Calculations on HfVO4 (Pmn21, no. 31) with MACE-MPA-0 (machine-learned potential) yield a min. optical phonon freq. at Γ (imag. as negative) of 80.69 cm^-1.
Calculations on a sheet of BiAsSe2Te (both in-plane lattice constants changed by -2%) with LDA (remark: doubtful) yield a CBM depth below vacuum of 5.01 eV.
Calculations on GeSi2N4 (Pm, no. 6) ((010) biaxial strain, ε = -0.75%) with PBE yield an electron effective mass of 0.41 m0.
With PBEsol, we obtain for Ge5SSe2Te2 (P1) (Cm order with 40% unlike pairs) an E_rel (reference: Cm ordering, 0% unlike pairs) of 2.686 meV/atom.
With rSCAN, we obtain for TiMoSe3Te (P3m1, no. 156) (remark: doubtful: it includes the strain energy of another functional's geometry) a formation enthalpy of -0.81 eV atom⁻¹.
With SevenNet-0 (machine-learned potential), we obtain for ZrVN2 (P-6m2, no. 187) a formation enthalpy of -1.22 eV atom⁻¹.
With r2SCAN+SOC, we obtain for ordered In0.5Ga0.5P (R-3m, no. 166) (remark: doubtful: it includes the strain energy of another functional's geometry) a formation enthalpy of -0.05 eV atom⁻¹.
With PBEsol, we obtain for Co2Ni2SiGe (Pm, no. 6) a shortest Co–X distance (X in the first shell) of 2.236 Å and a longest Co bond length in the first coordination shell of 2.768 Å.
Calculations on Ge2SbGaTe5 (P3m1, no. 156) (P3m1 atomic arrangement with 40% mixed pairs) with PET-OMat-S (machine-learned potential) (remark: doubtful: it includes the strain energy of another functional's geometry) yield an E_rel (reference: P3m1 ordering, 20% unlike pairs) of -3.668 meV/atom.
With AM05, we obtain for Mg5ZnO6 (C2/m) an electron effective mass of 0.31 m0.
Calculations on WSTe (P-6m2, no. 187) (at p = 1.5 GPa) with PET-MAD-S 1.6+D3(BJ) (machine-learned potential) yield a volume per atom of 20.7 A^3/atom.
Calculations on Pb3Si5 (Pmm2, no. 25) with PBEsol yield a K0 of 53 GPa.
With GW (G₀W₀@PBE), we obtain for lanthanum tantalate (LaTaO4) (P-4m2, no. 115) a theoretical bandgap energy of 3.28 eV.
Calculations on ordered Ta0.5Nb0.5P (Pmm2, no. 25) (+1.6% strain along [010], no Poisson relaxation) with PBE yield a mean nearest-neighbour (NN) spacing of 2.559 Å, a shortest Ta–X distance (X in the first shell) of 2.558 Å and a longest Ta bond length in the first coordination shell of 2.562 Å.
Calculations on a sheet of PbO (+0.5% uniaxial strain along a shortest lattice vector) with r2SCAN yield a CBM depth below vacuum of 1.85 eV.
Calculations on CoAl3 (Pm-3m, no. 221) with LDA yield a volume per atom of 12.9 A^3/atom.
Calculations on TiV2Si2C5 (R3m, no. 160) with MACE-MPA-0 (machine-learned potential) yield a K0 of 197 GPa.
Calculations on AgCuAl2 (P2/m, no. 10) ((001) biaxial strain, ε = +1.2%) with PBE (remark: without LO-TO splitting) yield a highest optical phonon frequency at Γ of 328 cm^-1.
With PBE, we obtain for SrV2Hg2 (C2/m, no. 12) a volume per atom of 23.2 A^3/atom.
Calculations on TiTaSiGe (Pmmm, no. 47) with PBE yield a theoretical bandgap energy of 0.00 eV.
With MACE-MPA-0 (machine-learned potential), we obtain for Ti2ZrN3 (P-3m1, no. 164) a formation enthalpy of -1.66 eV atom⁻¹.
With PBE, we obtain for Mg5S2Se2Te (I-4m2, no. 119) a volume per atom of 26.6 A^3/atom.
With revPBE, we obtain for Ba2BiPbO6 (C2/m, no. 12) a near-Fermi-level density of states (DOS, window half-width ≈ 0.2 eV) of 0.116 states/eV per atom.
With PBE+D3(BJ), we obtain for As2Sb2SeTe5 (Pm, no. 6) ((001) biaxial strain, ε = -0.5%) a strain energy Es of 0.356 meV/atom and an avg. in-plane stress (+ = tension) of -0.390 GPa.
Calculations on In3GaN4 (Pm) (+3% uniaxial strain along [010]) with r2SCAN yield a volume per atom of 14.6 A^3/atom.
With r2SCAN, we obtain for enargite-type copper selenophosphate ((100) biaxial strain, ε = +1%) a volume per atom of 20.6 A^3/atom. When unstrained Cu3PSe4 (Pmn21) is measured, the volume is 20.39 Å³/atom (diffraction).
Calculations on CuTe2I (P21/c) with PBE+D3(BJ) yield an electron effective mass of 0.50 m0.
Calculations on CoAgCu2 (P2, no. 3) with EAM (force field) (remark: without LO-TO splitting) yield a highest optical phonon frequency at Γ of 257 cm^-1.
With r2SCAN+SOC, we obtain for a sheet of germanium tetrafluoride (GeF4) (remark: doubtful) a hole effective mass (harmonic mean over directions) of 6.526 m0.
Calculations on ordered AlSb0.25P0.75 (P-43m, no. 215) with PBEsol yield a density ρ of 2.983 g/cm³, a mean nearest-neighbour (NN) spacing of 2.424 Å, a length of lattice vector a of 5.642 Å and a mean bond length between the Sb site and its 4 nearest neighbours of 2.575 Å.
Calculations on Ga3Al3As2Sb4 (Cm, no. 8) with PET-OMat-S (machine-learned potential) yield a formation enthalpy of -0.22 eV atom⁻¹.
With PET-MAD-S 1.6 (machine-learned potential), we obtain for AuCuAl2O4 (P-6m2, no. 187) (at p = 9 GPa) a volume per atom of 10.1 A^3/atom.